Computed values

According to HSE03, a 2D sheet of ordered Ge₀.₅Sn₀.₅Cl₂ (lattice fixed to that of CdSnCl₄) has an electron affinity of 4.24 eV. At the DFT (PBE) level, Cd4HfSnO8 (space group P2/m) (-1% biaxial strain in the (010) plane) shows an energy relative to the unstrained cell of 2.289 meV/atom and a mean in-plane stress, positive in tension of -2.553 GPa. According to rigid-ion Morse (force field), quartz-type GeO₂ has a volume of 16.6 Å³ per atom. When it is measured, the volume is 13.53 Å³/atom (diffraction). At the rev-vdW-DF2 level, GeBi₄Te₇ (space group P3̄m1, No. 164) shows a volume of 33.3 Å³ per atom. According to rev-vdW-DF2, Zr₂TiMoS₈ (space group P2/m, No. 10) (lattice fixed to that of Zr₂TiMoSe₈) has a density of states within about 0.4 eV of the Fermi level of 0.413 states/eV per atom, a spin polarisation near the Fermi level of 20.21 % and a largest spin moment on one atom of 0.783 μB. According to r²SCAN+rVV10, RuAl₂ (space group I4/mmm, No. 139) has a volume of 13.7 Å³ per atom. At the rSCAN level, cubic perovskite KNbO₃ shows an energy of formation of -2.69 eV per atom. Measurements on KNbO3 (orthorhombic perovskite, Amm2) find a formation enthalpy of -1336 kJ/mol (powder, 298 K, oxide melt solution calorimetry with thermochemical cycle). According to DFT-LDA, Sc₄GeTe₇ (space group P3̄m1, No. 164) has a hole mass (harmonic mean over directions) of 0.382 m_e. At the DFT (PBE) level, Sr₂RuSnO₆ (space group P4/mmm, No. 123) (at 2 GPa) (remark: not the ground state) shows a change in volume of -1.294 %. At the rev-vdW-DF2 level, Si₄C₃Ge (space group P3m1, No. 156) (at 3 GPa) shows a volume of 12.9 Å³ per atom. According to GFN1-xTB (tight binding), ordered Ga₁.₅Al₀.₅O₃ (space group Cm, No. 8) (uniaxial strain ε = +1% along [010]) has a volume of 11.2 Å³ per atom. According to DFT (PBE), calcite-type VBO₃ (+1% (0001) biaxial strain) has a net moment of 0.40 μB per atom. Experimentally, unstrained VBO3 (R-3c) has a net moment of 0.362 μB/atom (from static magnetisation). According to DFT-LDA, Cd₂HfSnO₆ (space group I4mm, No. 107) (at 6 GPa) has a calculated smallest direct gap of 0.246 eV. At the DFT (PBEsol) level, ordered Hf₀.₅Ti₀.₅O₂ (space group I4̄m2, No. 119) (-0.8% (001) biaxial strain) shows a calculated smallest direct gap of 2.580 eV. At the r2SCAN meta-GGA level, YbGeP₂ (space group P3m1, No. 156) (at 1 GPa) shows a density of states within about 0.2 eV of the Fermi level of 0.349 states/eV per atom and a mean Fermi velocity of 2.959 10⁵ m/s. At the DFT (PBEsol) level, RhAuPb₄ (space group I422, No. 97) (uniaxial strain ε = -1.6% along [110]) shows a lattice constant a of 6.941 Å, a lattice constant c of 5.795 Å, a density of 13.43 g/cm³, a mean distance to the nearest neighbour of 2.953 Å, a shortest distance from Au to its first shell of neighbours of 2.897 Å and a longest distance from Au to its first shell of neighbours of 3.000 Å.